DFT results

With r2SCAN+rVV10+SOC, we obtain for a neutral Au vacancy (site 1 of 2) in Au3Ag3Sn2 [Amm2] (32-atom cell) a density of states within about 0.4 eV of the Fermi level of 0.289 states/eV per atom.
Calculations on Ca₃Ag₃AsP₂ [#174] with SevenNet-0 (machine-learned potential) yield a transverse speed of sound in a polycrystal of 2.108 km/s and an elastic Debye temperature of 256.5 K.
With DFT-PBE, we obtain for a (112̄0) slab of SrLi₄CTe [#160] (4.3 Å thick film) (remark: doubtful: the cells may differ in a second way, such as a distortion that only some of them made, so their differences needn't come from the stated change) a surface energy of 0.27 J/m².
Calculations on a (100) slab of ordered Ge₀.₅Si₀.₅O₂ [#65] (9.1 Å thick film) with HSE06@PBE yield an ionization potential of 9.19 eV.
With DFT-PBEsol, we obtain for Rb₂CdI₃Cl [#71] a mean distance from I to its nearest neighbour of 2.926 Å.
With PET-OMat-S+D3(BJ) (machine-learned potential), we obtain for the (001) surface of GeSi3O8 [Immm] (9.1 Å film) a surface energy of 1.50 J/m².
With DFT-r2SCAN, we obtain for ordered IrSi₀.₂₅Ge₀.₇₅ [#146] a density of states within about 0.4 eV of the Fermi level of 0.171 states/eV per atom.
With DFT-PBE, we obtain for orthorhombic manganese phosphide [#62] a volume of 12.1 Å³ per atom. In the lab, it shows a volume of 12.34 Å³/atom (diffraction).
With DFT-PBEsol, we obtain for a (001) slab of B1 zirconium nitride (11.4 Å thick film) a mean distance to the nearest neighbour of 2.234 Å, a distance between the film's outermost nuclei of 9.237 Å and a shortest distance between two atoms of 2.169 Å.
With rVV10, we obtain for a (001) slab of ordered Sn₀.₅Ge₀.₅ [#51] (hydrogen-terminated film, 12.5 Å thick) (remark: doubtful) a density of states within about 0.2 eV of the Fermi level of 0.072 states/eV per atom.
Calculations on the Co-Pt-Ni compound CoPt₂Ni [#47] with BLYP yield a density of states within about 0.2 eV of the Fermi level of 1.143 states/eV per atom, a mean Fermi velocity of 3.220 10⁵ m/s, a spin polarisation near the Fermi level of -51.98 % and a largest spin moment on one atom of 1.835 μB.
Calculations on ZrPtSn [F-43m] with DFT-PBE yield an energy of formation of -1.03 eV per atom.
With EAM (force field), we obtain for the Fe-Pd-Ni compound FePdNi [#44] a lowest optical phonon at the zone centre (negative if imaginary) of 131.6 cm⁻¹.
Calculations on the (11-20) surface of Cd2AsI [R3m] (6.7 Å film) with DFT-PBEsol yield an ionization potential of 5.31 eV.
Calculations on Al8Te2Se3S3 [P3m1] with PET-OMat-S+D3(BJ) (machine-learned potential) yield an elastic constant C44 of 7.53 GPa and a highest zone-centre vibration of the computed cell of 456.1 cm⁻¹.
With DFT-PBEsol, we obtain for the La-Au-Sn-Al compound LaAu₃SnAl [#10] a density of states within about 0.4 eV of the Fermi level of 0.397 states/eV per atom.
With PBEsol+D3(BJ), we obtain for the V_{Se}⁰ defect in silicon diselenide [#72] (36-atom cell, Si-rich growth conditions) (remark: doubtful: it includes the strain energy of another functional's geometry) a defect formation energy of 1.66 eV.
With r2SCAN+D3(BJ), we obtain for a two-dimensional (2D) nanosheet of BiSbTe₃ [#10] (2-layer) an electron affinity of 4.26 eV.
With DFT-r2SCAN, we obtain for the (010) surface of Pt2GeSi [Pmc21] (18.2 Å film) a work function of 4.67 eV.
Calculations on a two-dimensional (2D) nanosheet of 3R-niobium disulfide [#160] (2-layer) with rev-vdW-DF2 yield a cleavage energy of 0.41 J/m².
Calculations on the Te_{P} defect (next to 1 Al and 3 Ga) in Ga₂AlP₃ (gallium aluminum phosphide) [#8] (1/15 substitution) with MACE-MPA-0 (machine-learned potential) yield a substitution energy of 0.48 eV.
With DFT (LDA), we obtain for a (110)-oriented slab of Mn-Ga compound MnGa (~9 Å thick ({100} of the parent cubic lattice), outermost Ga replaced by Al) a net moment of 1.11 μB per atom.
Calculations on ordered Al₀.₅In₀.₅P₀.₂₅As₀.₇₅ [#25] with PET-OMAD-S (machine-learned potential) yield a shear modulus (Hill average) of 29.59 GPa, a Young's modulus (Hill average) of 76.80 GPa, an energy of mixing from In4PAs3 and Al4PAs3 in the Pmm2 structure of 11.92 meV/atom, a Poisson's ratio (Hill average) of 0.298, a Vickers hardness (empirical estimate) of 4.468 GPa and a longitudinal speed of sound in a polycrystal of 4.762 km/s.
With DFT-PBE, we obtain for Zr₃TaC₄ (zirconium tantalum carbide) [#221] a volume of 12.5 Å³ per atom.